Calculations on TiO₂-B with MACE-MPA-0+D3(BJ) (machine-learned potential) yield an enthalpy of formation of -3.22 eV per atom. In the lab, TiO2 (phase not stated) shows a formation enthalpy of -939.7 kJ/mol (298.15 K). With r2SCAN, we obtain for tiemannite (HgSe) (at 6 GPa) an atomic volume of 27.0 Å³ per atom. Experimentally, HgSe (F-43m) at ambient pressure has a volume of 28.07 Å³/atom (diffraction).